Simulation summary

We ran PBE0@PBE on MgZn3O4 (Pm) and found that its calculated band gap is 3.85 eV. In experiments on Mg0.25Zn0.75O (alloy, wurtzite, P63mc), the band gap is 3.8 eV (film, 300 K, optical absorption). We ran GGA-PBEsol on Zn2Ge2AsP3 (C2) and found that its direction-averaged hole mass m_h (harmonic mean) is 0.169 mₑ. When Cu2InSb (P4/mmm) is calculated with GGA-PBEsol, the volume per atom is 17.8 A^3/atom. When Ti2CN (Pmm2) (+2.4% (100) biaxial strain) is calculated with GGA-PBE, the calculated band gap is 0.00 eV. When Mn2FePt3 (Pmmm) is calculated with GGA-PBEsol (remark: not the ground state), the volume per atom is 14.0 A^3/atom. When NaHfAl4 (Pm) is calculated with r²SCAN, the electronic DOS in a window of about ±0.2 eV centered on the Fermi energy is 0.453 states/eV per atom. We ran GGA-PBE on cuprous chromite (CuCrO2) (C2/m) and found that its ΔE_f is -1.46 eV atom⁻¹. As measured, CuCrO2 (delafossite 3R, R-3m) has a formation enthalpy of -670.8 kJ/mol (powder, 298 K, third-law analysis of literature emf data with measured heat capacity). We ran HSE06@PBE on CdHgZn2S4 (P3m1) (+2% biaxial strain in the (0001) plane) and found that its calculated E_g (direct) is 1.676 eV. We ran GFN1-xTB (tight binding) on Si5GeN8 (Cc) (+2% (001) biaxial strain) and found that its E_strain is 9.367 meV per atom and its average in-plane stress (σ_xx + σ_yy)/2 (tensile > 0) is 6.423 GPa. We ran PET-MAD-S 1.6+D3(BJ) (machine-learned potential) on CdHgTe2 (P3m1) (+1% (0001) biaxial strain) and found that its E_strain is 1.595 meV per atom and its average in-plane stress (σ_xx + σ_yy)/2 (tensile > 0) is 0.728 GPa. We ran SevenNet-l3i5 (machine-learned potential) on NaLiNbS2 (P3m1) (remark: doubtful: it includes the strain energy of another functional's geometry) and found that its ΔE_f is -0.85 eV atom⁻¹. We ran WC on Co7AuIn4 (P2/m) and found that its electronic DOS in a window of about ±0.4 eV centered on the Fermi energy is 1.196 states/eV per atom, its degree of spin polarisation around E_F is -57.84 % and its highest spin moment of any atom is 1.936 Bohr magnetons. When fcc indium is calculated with DFT-LDA, the volume per atom is 24.9 A^3/atom. When In (I4/mmm) is measured, the volume is 25.49 Å³/atom (diffraction). When dimanganese antimonide (Mn2Sb) (P4/nmm) (ferromagnetic order) is calculated with WC, the electronic DOS in a window of about ±0.2 eV centered on the Fermi energy is 0.922 states/eV per atom, the degree of spin polarisation around E_F is -8.14 % and the highest spin moment of any atom is 2.871 Bohr magnetons. Measurements on Mn2Sb (P4/nmm) find an ordered moment of 2.1 μB (for Mn, site I, neutron diffraction). When BaAlBO3F2 (P-62c) (+0.75% [0001] uniaxial strain) is calculated with GGA-PBEsol, the E_strain is -0.101 meV per atom and the stress along the uniaxial loading direction (positive for tension) is 0.621 GPa. We ran SevenNet-0 (machine-learned potential) on Li2CoNiO4 (P-3m1) (remark: without LO-TO splitting) and found that its top zone-centre optical mode is 494 cm⁻¹. When Fe2Pt3Ni3 (Cmmm) (-3% [010] uniaxial strain) is calculated with GGA-PBE, the magnetization M is 1.20 μB/atom. We ran MACE-MPA-0 (machine-learned potential) on Fe2PtPd (P4/mmm) (-3% biaxial strain in the (100) plane) and found that its volume per atom is 13.7 A^3/atom. When In6AlP3Sb4 (R3m) (at p = 0.5 GPa) is calculated with PET-OMat-S (machine-learned potential) (remark: without LO-TO splitting), the top zone-centre optical mode is 310 cm⁻¹. We ran DFT-LDA on MgZnSSe (P3m1) (fixed CdZnSSe cell) and found that its direction-averaged hole mass m_h (harmonic mean) is 0.411 mₑ. When HfMnPb (P-62c) is calculated with GGA-PBE, the highest spin moment of any atom is 2.690 Bohr magnetons. We ran GGA-PBEsol on Ca3SbN (Pm-3m) (-2% uniaxial strain along [110]) and found that its calculated E_g (direct) is 0.225 eV. When SiCl3 (C2/m) ([010], [100] shear strain component = +2.25%) is calculated with r2SCAN+D3(BJ) (remark: without LO-TO splitting), the top zone-centre optical mode is 621 cm⁻¹. When mercury telluride (HgTe) (P3221) is calculated with GLLB-SC, the direction-averaged hole mass m_h (harmonic mean) is 0.684 mₑ. In experiments on HgTe (F-43m), the hole mass is 0.5 m_e (density-of-states). When AlPS2Te2 (C2) (+1.5% (001) biaxial strain) is calculated with PBE+D3, the E_strain is 0.363 meV per atom and the average in-plane stress (σ_xx + σ_yy)/2 (tensile > 0) is 0.156 GPa. When WSTe (R3m) is calculated with PBE0@PBE, the calculated band gap is 1.51 eV. When MoReS3Se (P3m1) is calculated with PBE+D3(BJ), the lattice parameter a is 3.137 Å, the c-axis length is 12.34 Å, the ρ_calc is 7.219 g/cc, the ⟨d_NN⟩ is 2.417 Å, the shortest center-to-vertex distance in the Re coordination polyhedron is 2.361 Å and the longest Re bond length in the first coordination shell is 2.583 Å. When a two-dimensional crystal of SnGeSb4Te8 (biaxial strain ε_∥ = +2%) is calculated with HSE, the electron affinity is 4.37 eV. When Sc2InAl2N5 (R-3m) (+4.5% biaxial strain in the (0001) plane) is calculated with PET-MAD-S 1.6 (machine-learned potential), the E_strain is 63.68 meV per atom and the average in-plane stress (σ_xx + σ_yy)/2 (tensile > 0) is 20.33 GPa. We ran r²SCAN on β-Y2Si2O7 (C2/m) (+3.38% shear strain between [010] and [100]) (remark: doubtful: it includes the strain energy of another functional's geometry) and found that its E_strain is 2.511 meV per atom. When HfSi5N8 (F-43m) is calculated with GGA-PBEsol, the ε(0) is 14.7. We ran PET-OMat-S (machine-learned potential) on thallium gallium telluride (TlGaTe2) (P4/mmm) and found that its volume per atom is 31.0 A^3/atom. When TlGaTe2 (I4/mcm) is measured, the volume is 30.48 Å³/atom (diffraction).